Crystal  Space group  System  measured  Functional  Remark  Result
ordered In0.5Al0.5P  P-4m2, tetragonal  at p = 0.5 GPa  In0.5Al0.5P (alloy, F-43m): smallest direct gap 2.69 eV (film, 5 K)  PBEsol  -  computed smallest direct gap 1.324 eV
LiCuSc2Se4  I-42m  +1.8% shear strain between [100] and [001]  -  rev-vdW-DF2  -  computed smallest direct gap 1.510 eV
potassium bismuth sulfide  P-3m1, trigonal  -  KBiS2 (alloy, Fm-3m): band gap 1.23 eV (diffuse reflectance)  DSH  -  computed smallest direct gap 2.652 eV
MgHgZn3Se5  R3m  on the lattice of MgHgZn3S5  -  r2SCANh  -  computed smallest direct gap 1.780 eV
BiMg2P3Si2  C2, monoclinic  -  -  GW (G₀W₀@LDA)  -  computed smallest direct gap 1.309 eV
Al3AsSb2  P-4m2, tetragonal  lattice fixed to that of Ga3AsSb2  -  HSE06  -  computed smallest direct gap 1.399 eV
BaAgAuS2  Cmme  -  -  LDA  -  computed smallest direct gap 0.720 eV
lithium zinc bromide  P-42m, tetragonal  -  -  PBEsol  -  computed smallest direct gap 3.575 eV
AuHfIn  F-43m, cubic  +2% biaxial (001) strain at constant perpendicular cell length  -  PBE0  -  computed smallest direct gap 1.709 eV
AlCuO6Sn2  R3, rhombohedral  at p = 8 GPa  -  HSEsol  doubtful  computed smallest direct gap 1.372 eV
AuO2Rh  P63/mmc, hexagonal  -  -  HSE12s  -  computed smallest direct gap 2.797 eV; hole mass (harmonic mean over directions) 1.084 m_e; shear modulus (Hill average) 65.15 GPa; Young's modulus (Hill average) 176.5 GPa; elastic constant C11 291.1 GPa; elastic constant C12 117.2 GPa
monoclinic Y2O3  C2/m  +2.25% shear strain between [100] and [010]  unstrained Y2O3 (Ia-3): band gap 5.7 eV  DD-RSH-CAM  -  computed smallest direct gap 7.260 eV
Rb2SSb2SeTe2  P1, triclinic  -  -  HSE06  -  computed smallest direct gap 1.966 eV
Ge2N4Si  Imma, orthorhombic  -2.25% biaxial (001) strain at constant perpendicular cell length  -  HSE06  -  computed smallest direct gap 3.913 eV
Cs2Li2SeTe  P4mm  -  -  HSE06  -  computed smallest direct gap 3.189 eV
InNa3O6Tl2  C2/m, monoclinic  -  -  HSE06  -  computed smallest direct gap 2.318 eV